At the DFT-PBEsol level, CsCl-type GdAg shows a volume of 23.5 Å^3/atom. As measured, GdAg (Pm-3m) has a volume of 24.51 Å³/atom (diffraction).
At the DFT-PBE level, a (110) film of AuCu (about 10 Å thick, with Ti for the outermost Au) shows an electron work function of 3.98 eV.
According to DFT-PBEsol, the (10-10) surface plane of TaW2N3 (P-62c) (film thickness 4.3 Å) (remark: doubtful: it includes the strain energy of another functional's geometry) has an E_surf of 2.71 J/m².
According to DFT-PBEsol, the (110) surface plane of NbTe4 (P4/mcc) (film thickness 14.0 Å) (remark: doubtful: it includes the strain energy of another functional's geometry) has an E_surf of 0.30 J/m².
At the PET-OMat-S (machine-learned potential) level, Al3GaPAs2Sb (Cm) shows an E_form of -0.36 eV/atom.
According to DFT-PBE, the (110) surface plane of zircon-type BNbO4 (film thickness 4.4 Å) has an IP of 7.76 eV.
At the PET-OMAD-S (machine-learned potential) level, Sr2HfZrN4 (C2/m) shows a bulk elastic modulus of 158 GPa.
At the DFT-r2SCAN level, the Vac_N[0] defect in Si2N2O (Cmc21) (30-atom host supercell) shows a net spin magnetization integrated over the cell of 1 μB and a highest spin moment of any atom of 0.187 μB.
According to EAM (force field), AgCuAl (C2/m) (remark: doubtful: it relaxed to a cell whose proportions differ from the given one's by over 8%; without LO-TO splitting) has a highest Γ-point phonon frequency of 300 cm-1.
At the PET-OMAD-S (machine-learned potential) level, the (001) surface of MoAl12 (Im-3) (3.8 Å film) shows an E_surf of 1.36 J/m².
At the DFT-PBEsol level, the (100) surface plane of MnP-type CrP (film thickness 10.6 Å) (remark: doubtful) shows an E_surf of 2.89 J/m².
According to DFT-PBE, the Cd_Al defect in Ga3AlO6 (R3) (1/4 substitution) has a highest spin moment of any atom of 0.091 μB.